Simulation summary

We ran DFT-PBE on TaNb3Bi4 [Pmm2] (+1% uniaxial strain along [001]) and found that its volume is 23.4 Å³/atom.
When chromium orthovanadate [I4_1md, No. 109] is calculated with WC, the highest spin magnetic moment among all atomic sites is 2.042 Bohr magnetons. As measured, CrVO4 (CrVO4 type, Cmcm) has an ordered moment of 2.1 μB (for Cr, neutron diffraction).
We ran PET-OMAD-S (machine-learned potential) on ordered Sc0.5In0.25Ga0.25N [Pmm2, No. 25] (ε_biax = +1% in the (001) plane, all other strains zero) and found that its energy relative to the unstrained structure is 3.280 meV/atom and its avg. in-plane stress (+ = tension) is 4.609 GPa.
We ran revPBE on Co1 Ni1 Ru2 Si8 [C2/m, No. 12] and found that its calculated band gap is 0.00 eV.
We ran DFT (r2SCAN) on zinc metasilicate [C2/m, No. 12] (+3% uniaxial strain parallel to [010]) and found that its volume is 9.6 Å³/atom. Experimentally, unstrained ZnSiO3 (C2/c) has a volume of 11.05 Å³/atom (diffraction).
We ran GLLB-SC on SnSi2O6 [C2] (at 16 GPa) and found that its calculated band gap is 5.78 eV.
When Fe4 O12 Te1 W1 [Cmmm, No. 65] is calculated with HSEsol, the net magnetic moment μ is 0.22 μB per atom.
We ran DFT-PBEsol on 3C-silicon carbide and found that its formation energy from the elements is -0.26 eV atom⁻¹. Experiment gives it a formation enthalpy of -65.3 kJ/mol (cubic, beta, 298.15 K).
We ran DFT (r2SCAN) on Pt1 Ru11 [Pmm2, No. 25] (uniaxially strained by +1.5% along [100], zero transverse strain) and found that its mean nearest-neighbour distance is 2.633 Å, its min. Pt–1NN distance is 2.692 Å and its longest Pt–neighbour distance in the first coordination sphere is 2.749 Å.
When Hf1 Se4 V1 [P2/m, No. 10] (+0.75% biaxial strain parallel to (100)) is calculated with PBE+D3(BJ), the a-axis lattice constant is 5.901 Å, the unit-cell parameter b is 3.559 Å, the c is 6.186 Å, the density ρ is 6.970 g cm⁻³, the mean nearest-neighbour distance is 2.554 Å and the min. Hf–1NN distance is 2.636 Å.
We ran DFT (r2SCAN) on ordered Cd0.5Zn0.5Se [P6_3mc, No. 186] (remark: without LO-TO splitting) and found that its highest-frequency Γ mode without LO–TO splitting is 233 1/cm.
When Co1 Fe2 Pt1 [Pmmm, No. 47] is calculated with EAM (force field) (remark: without LO-TO splitting), the highest-frequency Γ mode without LO–TO splitting is 280 1/cm.
We ran DFT (LDA) on In4Sb3P [P-43m] and found that its theoretical Vickers hardness (Hv, empirical model) is 3.640 GPa, its isotropic aggregate VP is 3.835 km s⁻¹, its vt (polycrystal) is 2.063 km s⁻¹ and its Debye temperature from elastic wave velocities is 217.5 K.
We ran DFT-PBEsol on ordered CrW0.5Mo0.5N2 [Pmm2, No. 25] (+0.75% biaxial strain parallel to (001)) and found that its average DOS within approximately ±0.2 eV of the Fermi level is 0.619 states/eV per atom, its spin polarisation near the Fermi level is 12.87 %, its highest spin magnetic moment among all atomic sites is 1.101 Bohr magnetons, its energy relative to the unstrained structure is 2.274 meV/atom and its avg. in-plane stress (+ = tension) is 5.638 GPa.
We ran GFN1-xTB (tight binding) on rock-salt InN [Fm-3m] and found that its isotropic aggregate VP is 5.473 km s⁻¹, its vt (polycrystal) is 3.129 km s⁻¹ and its Debye temperature from elastic wave velocities is 426.1 K. In experiments on InN (P63mc), the Debye temperature is 674 K (300 K).
When alpha-quartz SiO2 [P3221] (-1% biaxial strain in the (0001) plane) is calculated with PET-OMAD-S (machine-learned potential), the volume is 12.7 Å³/atom. When unstrained SiO2 (P3221) is measured, the volume is 12.56 Å³/atom (diffraction).
When ordered Hg0.25Zn0.75S0.75Se0.25 [P3m1, No. 156] is calculated with PET-OMat-S (machine-learned potential), the formation energy from the elements is -0.59 eV atom⁻¹.
When C1 Ge1 Pb2 [R3m, No. 160] ([0001], [1-100] shear strain component = +5.4%) is calculated with DFT (LDA) (remark: doubtful: it includes the strain energy of another functional's geometry), the energy relative to the unstrained structure is 4.740 meV/atom.
We ran SevenNet-0 (machine-learned potential) on C1 Hf2 N2 Zr1 [P-3m1, No. 164] and found that its volume is 12.2 Å³/atom.
We ran PET-OMat-S (machine-learned potential) on Co6 Fe5 Pt1 [Pmmm, No. 47] and found that its incompressibility is 186 GPa.
When Pd1 Pt2 Si1 [Pmc2_1, No. 26] is calculated with PET-OMAD-S (machine-learned potential) (remark: doubtful: the cell's symmetry or starting geometry may have kept it from a lower structure), the lowest zone-center optical phonon frequency (negative if imaginary) is 34.49 1/cm.
When ordered VS1.5Te0.5 [P3m1, No. 156] is calculated with HSEsol, the net magnetic moment μ is 0.37 μB per atom.
When Al4 Hg1 Ni1 [R-3m, No. 166] (-1% biaxial strain parallel to (0001)) is calculated with MACE-MPA-0 (machine-learned potential), the volume is 17.5 Å³/atom.
We ran DFT-PBEsol on ordered Hg0.5Zn0.5Se0.5Te0.5 [P3m1, No. 156] (-1.5% biaxial strain parallel to (11-20)) and found that its energy relative to the unstrained structure is 3.291 meV/atom and its avg. in-plane stress (+ = tension) is -1.190 GPa.
When Au3In [Pmmn] is calculated with DFT-PBEsol, the longest In–neighbour distance in the first coordination sphere is 2.982 Å.
We ran DFT-PBE on ilmenite-type zinc metagermanate (+1% uniaxial strain parallel to [1-100]) (remark: doubtful) and found that its mh* (harmonic average over directions) is 2.165 mₑ.
We ran DFT (LDA) on cobalt [Fm-3m, No. 225] (starting from cubic close packing) and found that its average DOS within approximately ±0.2 eV of the Fermi level is 1.165 states/eV per atom, its average Fermi velocity is 3.669 10⁵ m/s, its spin polarisation near the Fermi level is -66.08 %, its highest spin magnetic moment among all atomic sites is 1.601 Bohr magnetons and its E − E_bcc is -117.4 meV/atom. Measurements on Co (cubic close-packed (fcc), nanocrystalline, Fm-3m) find an ordered moment of 1.8 μB (film, 21.6 nm, for Co, 300 K, SQUID magnetometry).
We ran DFT-PBEsol on layered LiCoO2 [R-3m] (-1.5% biaxial strain in the (11-20) plane) and found that its energy relative to the unstrained structure is 4.092 meV/atom and its avg. in-plane stress (+ = tension) is -5.161 GPa.
We ran DFT-PBE on Sr2ZrO4 [Pbam] and found that its volume is 15.3 Å³/atom.
When Bi1 Mg1 Sb1 Se4 [C2/m, No. 12] is calculated with DFT-PBE (remark: doubtful: the differences between the cells may be largely numerical noise or rounding), the mh* (harmonic average over directions) is 1.030 mₑ.
We ran DFT-PBEsol on Al2 Ni1 Ti1 [Pmc2_1, No. 26] and found that its longest Al–neighbour distance in the first coordination sphere is 2.933 Å.
When Al2 Co1 Ni1 [P4/mmm, No. 123] (external pressure of 12 GPa) is calculated with MEAM (force field) (remark: doubtful: it relaxed to a cell whose proportions differ from the given one's by over 8%; without LO-TO splitting), the highest-frequency Γ mode without LO–TO splitting is 483 1/cm.